DFT results

We ran hybrid DFT (HSE06) on AgInSeS (Pm, no. 6) (1/1 SL) and found that its electronic density of states near the Fermi level (within about 0.4 eV) is 0.094 states/eV per atom.
When ordered Al0.5Ga0.5N (R3m, no. 160) (1/1 SL) is calculated with PET-MAD-S 1.6 (machine-learned potential), the Debye temperature Θ_D from the average sound velocity is 753.8 K.
When Ni6SnSb (P-3m1, no. 164) (2/2 SL) is calculated with DFT (r2SCAN), the enthalpy of formation is -0.13 eV/atom.
We ran TASK on Ba2CPNIBr (Cm, no. 8) (1/1 SL) and found that its conduction-band effective mass is 1.81 m0.
We ran r²SCAN-L on Mg4NiPdAl2 (P-6m2) (3 + 3 superlattice) (remark: doubtful: the k-mesh, or the interpolation on it, may be too coarse) and found that its electronic density of states near the Fermi level (within about 0.4 eV) is 0.337 states/eV per atom.
When MnS2 (P-3m1) is calculated with hybrid DFT (HSE06), the calculated band-gap energy is 0.17 eV. When MnS2 (Pa-3) is measured, the band gap is 2.0 eV (approximate value quoted from Zhou et al.).
When CsRbMgCdSb2 (Pm) (2 + 2 superlattice) is calculated with DFT (r2SCAN), the Debye temperature Θ_D from the average sound velocity is 156.8 K.
When IrCoSi (P4/nmm, no. 129) is calculated with DFT (PBEsol), the electronic density of states near the Fermi level (within about 0.4 eV) is 1.132 states/eV per atom.
We ran DFT (PBEsol) on KNaNb2O6 (P4mm) (2 + 2 superlattice) and found that its volume per atom is 12.6 Å3/atom.
We ran DFT (r2SCAN) on ordered Si0.5Sn0.25Ge0.25 (P-4m2, no. 115) (1/1 SL) and found that its Debye temperature Θ_D from the average sound velocity is 394.1 K.
When Sr2OTe (P4/nmm, no. 129) is calculated with SCAN, the reciprocal of the direction-averaged inverse hole effective mass is 0.714 m0.
When In2Ga2PN2Sb (C2, no. 5) (1/1 SL) is calculated with DFT (r2SCAN), the enthalpy of formation is -0.13 eV/atom.
We ran EAM (force field) on Ag2CuNi (Cmmm, no. 65) (1/1 SL) and found that its volume per atom is 14.7 Å3/atom.
We ran DFT (PBEsol) on K2AlInSb2 (P2/m, no. 10) (2/2 SL) (remark: doubtful: the gap is so narrow that the bands may be inverted) and found that its reciprocal of the direction-averaged inverse hole effective mass is 0.440 m0.
When Ti2C (P-3m1, no. 164) is calculated with DFT (PBEsol), the electronic density of states near the Fermi level (within about 0.4 eV) is 0.855 states/eV per atom.
When Ti2In (Cmcm, no. 63) is calculated with TM, the calculated band-gap energy is 0.00 eV.